[PBE] L10 AuCu (space group P4/mmm): density of states within about 0.2 eV of the Fermi level = 0.313 states/eV per atom, mean Fermi velocity = 10.98 10⁵ m/s, Drude plasma energy (mean over directions) = 8.293 eV, Drude plasma energy (in the basal plane) = 8.359 eV, Drude plasma energy (along c) = 8.160 eV, resistivity times mean free path, ρλ (mean over directions) = 8.177 10⁻¹⁶ Ω m²
[PBE] A15 V3Pt (space group Pm-3n): density of states within about 0.2 eV of the Fermi level = 1.386 states/eV per atom
[Stillinger-Weber (force field)] Hg4STe3 (space group Pmm2): volume = 31.3 Å³ per atom
[MACE-MPA-0 (machine-learned potential)] ordered Cs0.5Na0.5NbO3 (space group P4/mmm): elastic constant C44 = 78.96 GPa, Poisson's ratio (Hill average) = 0.255, longitudinal speed of sound in a polycrystal = 7.354 km/s, transverse speed of sound in a polycrystal = 4.218 km/s, elastic Debye temperature = 582.9 K
[r2SCAN] fct CoPt: lowest optical phonon at the zone centre (negative if imaginary) = 155.4 cm⁻¹
[PET-MAD-S 1.6 (machine-learned potential)] C3 Nb1 Si2 (space group P3m1): volume = 11.6 Å³ per atom
[PET-OMat-S (machine-learned potential)] Ba1 Hf1 O7 Sn2 (space group Imma) (remark: without LO-TO splitting): top optical phonon = 830 cm⁻¹
[LDA] Ge2 Sb1 Sc1 Te5 (space group P3m1) (remark: doubtful: it includes the strain energy of another functional's geometry): energy of formation = -0.40 eV per atom
[MS2] CaCo2O4 (space group Pnma) (remark: doubtful: it includes the strain energy of another functional's geometry): energy of formation = -2.09 eV per atom
[PET-OMAD-S (machine-learned potential)] C3 Ge3 Pb2 Si4 (space group P3m1): energy of formation = 0.61 eV per atom
[rSCAN] Ca3CSe (space group Pm-3m), on the lattice of Ca3CTe (remark: without LO-TO splitting): top optical phonon = 341 cm⁻¹
[WC] Al1 C1 Mn3 (space group Pm-3m), ferromagnetically ordered: net moment = 0.82 μB per atom [measured: Al1 C1 Mn3 (Pm-3m): saturation moment per atom 0.756 μB]
[MACE-MPA-0 (machine-learned potential)] Mo6Cu7 (space group R-3m), +3% biaxial strain in the (0001) plane, other dimensions held: energy relative to the unstrained cell = 37.03 meV/atom, mean in-plane stress, positive in tension = 13.06 GPa
[PBEsol] Cu1 O1 (space group P42/mmc), uniaxial strain ∥ [100]: +1%: volume = 10.8 Å³ per atom [measured: unstrained Cu1 O1 (C2/c): volume 10.13 Å³/atom (diffraction)]
[rVV10] Ni1 P2 S6 V1 (space group C2): density = 3.126 g/cm³, mean distance to the nearest neighbour = 2.162 Å, lattice constant a = 5.953 Å, lattice constant b = 10.31 Å, lattice constant c = 6.613 Å, β of the conventional cell = 107.7 °
[PET-OMat-S (machine-learned potential)] Ce1 O8 Zr3 (space group Amm2): volume = 12.1 Å³ per atom
[HSE06@PBE] w-BN: computed band gap = 6.58 eV [measured: BN (hexagonal, P63/mmc): band gap 6.4 eV (approximate)]
[revTPSS] Al2 B3 N4 P1 (space group Imm2): computed band gap = 0.81 eV
[PBEsol] hexagonal ZnTe (space group P63mc) (remark: doubtful): mean electronic relative permittivity = 8.797, long-wavelength refractive index (mean over directions) = 2.966 [measured: ZnTe (cubic, F-43m): electronic permittivity 7.3 (300 K); ZnTe (zincblende, F-43m): refractive index 3.06 (single crystal, at 589 nm, 298 K)]
[r2SCAN] LaScHf2O7 (space group C2), on the lattice of YScHf2O7: computed smallest direct gap = 4.889 eV
[PBEsol] C1 Ir1 S4 (space group P21/c), uniaxial strain ∥ [100]: -1.5%: volume = 17.3 Å³ per atom
[revTPSS] GaAlO3 (space group Pm-3m): volume = 9.6 Å³ per atom
[r2SCAN] ordered BeSe0.75S1.25 (space group P1) (remark: doubtful): mean electron mass = 0.38 electron masses
[LAK] TiNbRu4Al2 (space group P4/mmm), -2% biaxial strain in the (001) plane: computed band gap = 0.00 eV